Benchmark for Cd12Ge17B8O58 (P-4)

### Lattice constant a
| source | value | notes |
|---|---|---|
| rVV10 | 15.18 Å | calculated |
| MS2 | 14.95 Å | calculated |
| B3LYP | 15.13 Å | calculated |
| DFT (PBEsol) | 14.95 Å | calculated |
| DFT-LDA | 14.78 Å | calculated |
| hybrid DFT (HSE06) | 14.98 Å | calculated |
| DFT (PBE) | 15.16 Å | calculated |
| BLYP | 15.33 Å | calculated |
| vdW-DF2 | 15.42 Å | calculated |
| revTPSS | 15.03 Å | calculated |
| DFT (r2SCAN) | 14.97 Å | calculated |
| r²SCAN0 | 14.87 Å | calculated |
| HSE06+D3 | 14.87 Å | calculated |
| PBE0 | 14.98 Å | calculated |
| expt. | 14.928 Å | 293 K, diffraction |

### Volume
| source | value | notes |
|---|---|---|
| r²SCAN0 | 10.89 Å³/atom | calculated |
| vdW-DF2 | 12.11 Å³/atom | calculated |
| DFT (PBEsol) | 11.09 Å³/atom | calculated |
| DFT (r2SCAN) | 11.1 Å³/atom | calculated |
| hybrid DFT (HSE06) | 11.14 Å³/atom | calculated |
| DFT-LDA | 10.73 Å³/atom | calculated |
| r²SCANh | 11.01 Å³/atom | calculated |
| PBE0 | 11.13 Å³/atom | calculated |
| vdW-DF-cx | 11.13 Å³/atom | calculated |
| AM05 | 11.16 Å³/atom | calculated |
| HSE06+D3 | 10.89 Å³/atom | calculated |
| B3LYP | 11.46 Å³/atom | calculated |
| BEEF-vdW | 11.65 Å³/atom | calculated |
| DFT (PBE) | 11.54 Å³/atom | calculated |
| expt. | 11.02 Å³/atom | 293 K, diffraction |

### Lattice constant c
| source | value | notes |
|---|---|---|
| r²SCAN0 | 4.676 Å | calculated |
| rVV10 | 4.776 Å | calculated |
| MS2 | 4.713 Å | calculated |
| DFT (PBE) | 4.774 Å | calculated |
| DFT (PBEsol) | 4.716 Å | calculated |
| revPBE+D3 | 4.739 Å | calculated |
| DFT-LDA | 4.667 Å | calculated |
| SCAN | 4.708 Å | calculated |
| rev-vdW-DF2 | 4.733 Å | calculated |
| DFT (r2SCAN) | 4.707 Å | calculated |
| vdW-DF3-opt2 | 4.727 Å | calculated |
| PBE0 | 4.713 Å | calculated |
| HSE06+D3 | 4.68 Å | calculated |
| LAK | 4.747 Å | calculated |
| expt. | 4.697 Å | 293 K, diffraction |